Calculated properties

Q: What does GGA-PBEsol give for D022 tantalum trialuminide (-1.5% biaxial strain in the (100) plane) (remark: without LO-TO splitting)?
A: The top zone-centre optical mode is 369 1/cm.

Task: estimate the GGA-PBEsol result for magnesium silver platinum antimonide (Mg4Ag3PtSb4) (P-43m).
Answer: formation enthalpy -0.37 eV/atom

Q: What does SG4 give for cesium aluminum telluride (CsAlTe2) (I4/mcm) (remark: doubtful)?
A: The electron effective mass m* is 0.38 m_e.

Q: What does r²SCAN give for FrLiHgS2 (I-4m2) (+2.25% shear strain between [110] and [001])?
A: The static relative permittivity is 13.3.

Task: estimate the GGA-PBEsol result for NbIn (P21/m).
Answer: volume 19.1 Å3/atom

Q: What does GGA-PBEsol give for indium gallium aluminum antimonide (In3Ga3AlSb7) (R3m) (remark: without LO-TO splitting)?
A: The top zone-centre optical mode is 311 1/cm.

In the lab, BaZn2As2 (Pnma) shows a volume of 23.19 Å³/atom (diffraction).
Q: What does optB86b-vdW give for β-BaZn2As2 (I4/mmm)?
A: The volume is 22.8 Å3/atom.

Task: estimate the HSE result for BTaO4 (F-43m).
Answer: theoretical Eg (direct) 6.436 eV

Task: estimate the rev-vdW-DF2 result for Rb2CaBr2I2 (I4/mmm).
Answer: K0 16 GPa

Q: What does HSE give for Ti3S2Se4 (P-3m1)?
A: The DOS within ~0.2 eV of EF is 0.143 states/eV per atom.

Q: What does r²SCAN give for TlKSeS (Ima2) (+0.75% uniaxial strain along [010])?
A: The E(ε) − E(0) is 0.171 meV atom⁻¹ and the axial stress under uniaxial loading (tensile positive) is 0.258 GPa.

Task: estimate the BLYP result for GaB2NSb2 (P3m1).
Answer: DOS within ~0.2 eV of EF 0.110 states/eV per atom

Q: What does BLYP give for MnFe2Co3 intermetallic (P4/mmm) (-1.2% biaxial strain in the (110) plane)?
A: The theoretical electronic band gap is 0.00 eV.

Task: estimate the r²SCAN result for potassium cadmium tin sulfide (K2CdSnS4) (C2) (+1.6% uniaxial strain along [010], other dimensions held).
Answer: static relative permittivity 8.8

Q: What does DFT-LDA give for Sr2AsCl (R-3m)?
A: The volume is 28.8 Å3/atom.

Task: estimate the MS1 result for 2H-tantalum(IV) sulfide (+3% biaxial strain in the (0001) plane, other dimensions held).
Answer: DOS within ~0.2 eV of EF 0.856 states/eV per atom

Task: estimate the r2SCAN+SOC result for ZrPdIn2 intermetallic (P4/mmm).
Answer: volume 19.7 Å3/atom

Q: What does GGA-PBEsol give for Ga2In2Sb3As (P3m1) (-1.5% biaxial strain in the (0001) plane)?
A: The volume is 29.4 Å3/atom.

Q: What does MACE-MPA-0 (machine-learned potential) give for Ti3MnAu8 (Immm)?
A: The polycrystalline shear modulus in the Voigt-Reuss-Hill approximation is 63.05 GPa, the Young's modulus (Voigt–Reuss–Hill average) is 167.8 GPa, the maximum zone-centre phonon frequency ω_max of the modelled cell is 230.5 1/cm, the mixing energy relative to MnAu2 and TiAu2 in the I4/mmm structure is -5.822 meV atom⁻¹, the ν_VRH is 0.331 and the polycrystalline longitudinal elastic wave velocity vl is 4.177 km/s.

Task: estimate the HSE result for Ga2In2P3Sb (Cmm2).
Answer: theoretical electronic band gap 0.72 eV

Q: What does OFR2 give for Ca2Ni3 intermetallic (P-3m1)?
A: The volume is 21.7 Å3/atom.

As measured, unstrained BaSi2 (Pnma) has a band gap of 1.24 eV (diffuse reflectance).
Task: estimate the HSE result for trigonal barium silicide (-2.4% uniaxial strain along [0001]).
Answer: theoretical electronic band gap 0.00 eV

Task: estimate the r²SCAN result for lutetium ruthenium rhodium boride (LuRu2RhB2) (Cmmm).
Answer: formation enthalpy -0.62 eV/atom

Q: What does HSE give for cobalt cadmium germanide (Co2Cd2Ge) (P-3m1)?
A: The volume is 15.8 Å3/atom.